Simulation summary

wolframite nickel tungstate / GAM (remark: not the ground state) / largest spin moment on one atom: 1.548 μB [measured: ordered moment = 2.25 μB (for Ni, by neutron diffraction, on a single crystal)]
Fe3N2 in Pnma, #62, (001) face, 22.0 Å thick / HISS / largest spin moment on one atom: 3.450 μB
BiMg15Te16 in I-43m, #217 / DFT-PBEsol (remark: doubtful) / largest spin moment on one atom: 0.079 μB
TlOsCl6 in R-3m, #166 / BLYP / largest spin moment on one atom: 1.694 μB
M'-YTaO4 in P2/c, Mo substituting for Ta, 1 in 4 / DD-RSH-CAM (remark: doubtful: differences from other cells or methods may come from unequal k-meshes, smearings or other settings) / largest spin moment on one atom: 0.592 μB
MnTi2Ba3O9 in P-3m1, #164 / DFT-PBEsol / largest spin moment on one atom: 2.443 μB
tristrontium silicate in P4/ncc, #130, Rb_Sr (6-fold site), substituted fraction x = 1/12 / DFT-PBEsol / largest spin moment on one atom: 0.294 μB
monoclinic gallium(III) sulfide, Ta_Ga (site 2 of 2), substituted fraction x = 1/12 / DFT-r2SCAN (remark: doubtful) / largest spin moment on one atom: 0.908 μB
PdCo2Sc3 in P4/mmm, #123, (110) face, 6.7 Å thick / DFT (LDA) / largest spin moment on one atom: 0.009 μB
LiMnPO4 in Cmcm / r2SCAN+rVV10 (remark: not the ground state) / largest spin moment on one atom: 4.390 μB [measured: LiMnPO4 (olivine, Pnma): ordered moment = 4.29 μB (for Mn)]
TiCr2Ag2Se6 in P-31m, #162 / DFT-HSE06 / largest spin moment on one atom: 3.160 μB
VSnO2 in R-3m, (11-20) surface, 9.1 Å film / HSE03 / largest spin moment on one atom: 1.960 μB